DFT results

Within SevenNet-l3i5 (machine-learned potential), Co₆NbNi₃Ti₂ (space group No. 160) is found to have an average volume per atom of 12 Å3/atom.

When K2O (Fm-3m) is measured, the volume is 22.22 Å³/atom (diffraction). K₂O (space group No. 136) was studied in PBEsol, where its average volume per atom equals 25 Å3/atom.

GaSCl (space group P3m1) was studied in r²SCAN+D3(BJ), where its average volume per atom equals 23 Å3/atom.

Fe₂Mn₅Ni₇ (space group No. 123) was studied in PBEsol, where its average volume per atom equals 12 Å3/atom.

Within SevenNet-l3i5 (machine-learned potential), MnNb₂Zr (space group No. 123) (uniaxial strain ε = +3% along [110]) is found to have an average volume per atom of 18 Å3/atom.

Within rev-vdW-DF2, AlGa₃In₂Se₆ (space group No. 2) (P1̄-ordered, unlike-pair fraction 20%) is found to have an average volume per atom of 26 Å3/atom.

Within PET-OMAD-S (machine-learned potential), Hf₃Si₄Ta₃ (space group No. 38) (uniaxial strain ε = +2% along [100]) is found to have an average volume per atom of 17 Å3/atom.

Co₄Ga₃Mo (space group No. 123) was studied in PET-OMat-S (machine-learned potential), where its average volume per atom equals 12 Å3/atom.

When unstrained O3SnSr (Pnma) is measured, the volume is 13.07 Å³/atom (diffraction). Within PBEsol+D3(BJ), O₃SnSr (space group No. 74) (uniaxial strain ε = +2.4% along [010]) is found to have an average volume per atom of 13 Å3/atom.

PtAg3Cu4 (space group Pmm2) (+0.5% biaxial strain in the (100) plane) was studied in MACE-MPA-0 (machine-learned potential), where its average volume per atom equals 15 Å3/atom.

Within SCAN+rVV10, Al₃CuP₂Te₂ (space group No. 115) is found to have an average volume per atom of 23 Å3/atom.

In the lab, C4H8N2S2 (C2/c) shows a volume of 9.57 Å³/atom (273 K, diffraction). C₄H₈N₂S₂ (space group No. 15) was studied in r²SCAN+rVV10, where its average volume per atom equals 9 Å3/atom.

Ru2CuAl6 (space group C2/m) was studied in vdW-DF-cx, where its average volume per atom equals 14 Å3/atom.

NiSb4Te7 (space group P-3m1) (at 8 GPa) was studied in optPBE-vdW, where its average volume per atom equals 27 Å3/atom.

Within PBEsol, In₄SSbTe₃ (space group No. 8) is found to have an average volume per atom of 28 Å3/atom.

Within GFN1-xTB (tight binding), Al₇P₆Sb (space group No. 8) (uniaxial strain ε = -0.75% along [010]) is found to have an average volume per atom of 22 Å3/atom.